Simulation summary

At the r2SCAN meta-GGA level, the (2 -1 1) face of Zn12Mg12Tl2Te13Se13 [No. 1] (remark: may be polar) shows an E_surf of 0.48 J/m². At the HSE06 hybrid DFT level, NbCa4Li10NaSi4S20 [No. 121] shows a calculated E_g^SOC of 2.64 eV. According to r2SCAN meta-GGA, Ti6Na3O14 [No. 6] (remark: the magnetic order is undecided) has a total magnetic moment per atom of 0.04 μB per atom. According to r2SCAN meta-GGA, LuTi5Pt5AuGe6 [R3m] has a total magnetic moment per atom of 0.00 μB per atom. In experiments on VNaO3 (C2/c), the band gap is 3.1 eV (powder, 295 K, diffuse reflectance). At the HSE06 hybrid DFT level, β-VNaO3 shows a calculated E_g^dir of 4.75 eV. According to r2SCAN meta-GGA, KB3C3N2 [P-6m2] has a total magnetic moment per atom of 0.00 μB per atom. According to r2SCAN meta-GGA, TiP2 [No. 62] has a total magnetic moment per atom of 0.00 μB per atom. At the r2SCAN+rVV10 level, GaNi12Te20Cl3 [No. 12] shows an average volume per atom of 23.6 A^3/atom. According to r2SCAN meta-GGA, the (20-23) face of Co3Ti2Si [No. 194] has an E_surf of 2.58 J/m². According to r2SCAN+U, Ba24Co7O40C [No. 115] has a total magnetic moment per atom of 0.07 μB per atom. According to r2SCAN meta-GGA, W35C37 [P3m1] has a calculated energy band gap of 0.00 eV. At the r2SCAN meta-GGA level, the (1 0 0) face of Sn2RhMg [No. 14] shows a vacuum work function of 4.17 eV.